## PdNi₂ (#164)
LDA results
DOS near EF (about ±0.2 eV): 1.733 states/eV per atom
mean Fermi speed: 2.521 10⁵ m/s
spin polarisation of the electronic states near the Fermi level: -75.02 %
maximum atom-resolved spin moment: 0.732 Bohr magnetons

## KVTe₂ (#160)
PBE results
total magnetic moment per atom: 0.50 Bohr magnetons per atom

## rutile-type PdF₂
CHGNet 0.3.0 (machine-learned potential) results
remark: doubtful: the cell is unstable against strain in DFT
single-crystal elastic constant C11: 83.04 GPa
single-crystal elastic constant C12: 66.54 GPa
single-crystal elastic constant C13: 93.77 GPa
single-crystal elastic constant C33: 194.9 GPa
single-crystal elastic constant C44: -0.15 GPa

## In₂S₃, isolated sheet, lattice fixed to that of Sb₂S₃
PBEsol results
effective mass of electrons: 0.27 m_e

## KInTe₂ (#140), (110) plane strained biaxially by +4.5%, remaining dimensions unchanged
GLLB-SC results
directionally averaged hole effective mass (harmonic mean): 0.788 m_e

## orthorhombic MgSiN₂, +2% (010) biaxial strain
PBEsol results
computed Eg: 3.85 eV
measured: unstrained MgSiN2 (wurtzite-type superstructure, orthorhombic, Pna21): band gap 5.6 eV (powder, X-ray absorption and emission spectroscopy)

## TiN, uniaxial [001] strain of +3%
LDA results
DOS near EF (about ±0.2 eV): 0.403 states/eV per atom
mean Fermi speed: 7.279 10⁵ m/s
E_strain: 15.63 meV atom⁻¹
uniaxial stress (tension positive): 16.89 GPa

## MgCd₃ZnTe₅ (#8), +2% (001) biaxial strain
PBEsol results
directionally averaged hole effective mass (harmonic mean): 0.200 m_e
E_strain: 4.061 meV atom⁻¹
average in-plane normal stress (+ tensile, − compressive): 1.039 GPa

## V₆GeSi (#200)
r2SCAN+rVV10 results
computed Eg: 0.00 eV

## LaPt₅ (#191)
PBEsol results
DOS near EF (about ±0.2 eV): 0.720 states/eV per atom

## gamma-GaSe, +1.2% (0001) biaxial strain
LDA results
directionally averaged hole effective mass (harmonic mean): 0.131 m_e
E_strain: 2.221 meV atom⁻¹
average in-plane normal stress (+ tensile, − compressive): 1.376 GPa
measured: GaSe (phase not stated): hole mass 0.5 m_e (density-of-states, approximate value, p-type, Hall constant)

## Ti₂Ru₂AsP (#174)
MACE-MPA-0 (machine-learned potential) results
volume: 14.5 Å^3/atom

## TiCoGe (#189), -0.75% (0001) biaxial strain
MACE-MPA-0 (machine-learned potential) results
volume: 13.7 Å^3/atom

## SnWS₂Se₂ (#156)
rev-vdW-DF2 results
remark: doubtful: it includes the strain energy of another functional's geometry
formation energy from the elements: -0.35 eV atom⁻¹

## GaAlO₃ (#221)
PBE results
DOS near EF (about ±0.2 eV): 0.436 states/eV per atom

## Tl₂TeCl₆ (#225), uniaxial [001] strain of -1%
LDA results
effective mass of electrons: 0.42 m_e

## RuO₂ (#141)
PBE results
density of states at the Fermi energy: 0.686 states/eV per atom

## BP (Fm-3m)
SevenNet-l3i5 (machine-learned potential) results
volume: 10.7 Å^3/atom
measured: BP (F-43m): volume 11.68 Å³/atom (diffraction)

## RuCuAl (#69), uniaxial [001] strain of +1.6%
PBEsol results
DOS near EF (about ±0.2 eV): 0.633 states/eV per atom
E_strain: 1.588 meV atom⁻¹
uniaxial stress (tension positive): 2.191 GPa

## PbMgO₂ (#99)
LDA results
computed Eg: 1.62 eV

## HfSnS₂Se₂, isolated sheet, in-plane uniaxial ε = -3%, ⊥ shortest lattice translation
PBE+SOC results
remark: doubtful
WF: 5.83 eV

## Fe2MnNi5 (Pmmm)
SevenNet-0 (machine-learned potential) results
remark: without LO-TO splitting
highest Γ-point phonon frequency: 271 cm^-1

## Li₂ZnSnSe₄ (#82), +2% (001) biaxial strain
HSE06 results
computed smallest direct gap: 2.389 eV
measured: unstrained Li2ZnSnSe4 (monoclinic, Pc): band gap 1.87 eV

## TaPtSe₄ (#10), at p = 1 GPa
PBE+D3(BJ) results
cell parameter a: 5.650 Å
unit-cell edge length b: 3.614 Å
length of lattice vector c: 6.234 Å
density: 9.027 g/cc
nearest-neighbor distance averaged over all atoms: 2.553 Å
distance from tantalum to the closest atom in its first coordination shell: 2.559 Å

## Li₄InGe (#187)
PBEsol results
DOS near EF (about ±0.2 eV): 0.321 states/eV per atom

## MgZnSSe (#156), +1.5% (0001) biaxial strain
PET-OMAD-S (machine-learned potential) results
E_strain: 3.167 meV atom⁻¹
average in-plane normal stress (+ tensile, − compressive): 1.467 GPa

## Mn2Fe2PdNi11 (Amm2), +1% biaxial strain in the (100) plane
PBEsol results
computed Eg: 0.00 eV

## ScGaO₃ (#12), -2.4% (010) biaxial strain
PET-OMat-S (machine-learned potential) results
E_strain: 12.26 meV atom⁻¹
average in-plane normal stress (+ tensile, − compressive): -6.812 GPa

## PbI₂, isolated sheet
PBE+D3 results
formation energy from the elements: -0.87 eV atom⁻¹

## Sb₂GaP₂As (#156)
WC results
remark: without LO-TO splitting
highest Γ-point phonon frequency: 370 cm^-1

## Mo4Cr2CN5 (P3m1), -3.6% biaxial strain in the (0001) plane, other dimensions held
SevenNet-0 (machine-learned potential) results
E_strain: 51.80 meV atom⁻¹
average in-plane normal stress (+ tensile, − compressive): -27.02 GPa

## ZrO2 (Pca21)
PET-OMat-S (machine-learned potential) results
elastic Debye temperature θD: 594.6 K